Simulation summary

Task: estimate the PET-OMat-S (machine-learned potential) result for LaPtSn2Si [I4mm].
Answer: volume per atom 23.3 Å3/atom

Q: What does r2SCAN+D3(BJ) give for AgCdPS4 [I-4]?
A: The electron effective mass m* is 0.29 m_e.

In the lab, unstrained YNbO4 (C2/c) shows a volume of 12.36 Å³/atom (diffraction).
Task: estimate the HSE06 hybrid DFT result for fergusonite YNbO₄ ((010) in-plane biaxial strain of -0.75%).
Answer: volume per atom 12.1 Å3/atom

Q: What does MACE-MPA-0 (machine-learned potential) give for CsRbAgSb [P2₁/m]?
A: The volume per atom is 40.9 Å3/atom.

Task: estimate the PBEsol+U result for SrCuCrS₃ [Cmcm] (magnetic ordering: 120° spiral).
Answer: maximum local spin moment 2.964 μ_B and magnetic energy difference ΔE vs. the FM-start calculation 28.55 meV per Cr atom

Task: estimate the r2SCAN meta-GGA result for HgInAsS [R3m].
Answer: bulk modulus B 56 GPa

Task: estimate the DFT (PBEsol) result for LiCu3 [Pm-3m].
Answer: bulk modulus B 112 GPa

Q: What does PET-OMAD-S (machine-learned potential) give for V₂Pd [Cmcm]?
A: The ΔE_f is -0.13 eV/atom.

Task: estimate the DFT (PBEsol) result for ZrCo₂Ga Heusler alloy (+2% biaxial strain in (001), no Poisson relaxation).
Answer: m_L (most magnetic element) 0.022 μ_B, elastic strain energy 12.43 meV atom⁻¹ and average in-plane stress (tensile positive) 7.412 GPa

Q: What does HSE06 hybrid DFT give for Cu7Pb [Fm-3m]?
A: The ΔE_f is 0.12 eV/atom.

Q: What does GLLB-SC give for C₆N₆O₃ [P2₁] (at 2 gigapascals) (remark: doubtful)?
A: The electron effective mass m* is 2.51 m_e.

Task: estimate the HSE06 hybrid DFT result for Cd3Hg2ZnTe6 [P3m1] (+2.4% biaxial strain in the (0001) plane).
Answer: calculated E_g (direct) 0.717 eV, elastic strain energy 8.626 meV atom⁻¹ and average in-plane stress (tensile positive) 1.722 GPa